Computed values

compound, space group, method, remark, formation energy [eV per atom], lab value
Ta2Nb4AsP5, Imm2, PET-OMAD-S (machine-learned potential), -, -1.0, -
ZrMoN2, P4/mmm, GGA-PBE, -, -1.0, -
YTaIBr7, P1, optB88-vdW, -, -1.7, -
Eu2FeAlF9, P21, PBE+U, -, -3.7, -
ordered Hf0.75Ti0.25B, Cmmm, AM05, -, -0.4, -
ZnPb3O4, P4mm, MACE-MPA-0+D3(BJ) (machine-learned potential), -, -1.2, -
W5Co3Pt2, P4/mmm, GGA-PBEsol, doubtful: it includes the strain energy of another functional's geometry, -0.1, -
AlIn3AsSb3, R3m, PET-OMat-S+D3(BJ) (machine-learned potential), -, -0.1, -
AgPF4, Cmmm, PET-MAD-S 1.6 (machine-learned potential), -, -1.6, -
LaRu2As2, I4/mmm, PET-OMat-S (machine-learned potential), -, -0.8, -
Si3Ge2Sn, P3m1, r²SCAN, doubtful: it includes the strain energy of another functional's geometry, 0.1, -
TiWCo3Al3, P-4m2, PET-OMat-S (machine-learned potential), -, -0.2, -
Ca3ZnO4, Pm-3m, SevenNet-l3i5 (machine-learned potential), -, -2.5, -
NbWSe4, P-6m2, r2SCAN+rVV10, -, -0.8, -
ordered Ta0.5Nb0.5Ga3, P4/mmm, r²SCAN, -, -0.3, -
ordered Hf0.2Zr0.8O2, R-3m, MACE-MPA-0 (machine-learned potential), -, -3.5, -
A15 Ta3Sn, -, GGA-PBEsol, -, -0.1, -
NbSiC2, P3m1, r²SCAN, -, -0.1, -
PbBi2S2Te2, R-3m, DFT-LDA, -, -0.5, -
CaSc2NbO6, R32, GGA-PBEsol, -, -3.0, -
GeSi3C3Sn, Cm, r²SCAN, -, 0.2, -
ordered Sn0.5Ge0.5Pb3, P-42m, DFT-LDA, -, 0.3, -
HfSSe, P2/m, PBE+D3(BJ), -, -1.5, -
TiCo, P-6m2, GGA-PBE, -, 0.0, "TiCo (Pm-3m): formation enthalpy -82.6 kJ/mol (298 K, direct synthesis calorimetry)"